First-principles data

Crystal; Space group; System; Method; Result; measured
CoNi7Si8; P-1; (-111) surface; RPBE; adsorption energy of intact N2 (RPBE) -0.30 eV; -
potassium carbide; I4_1/acd; -; r²SCAN+rVV10; volume per atom 25.8 Å³/atom; volume = 26.00 Å³/atom (diffraction)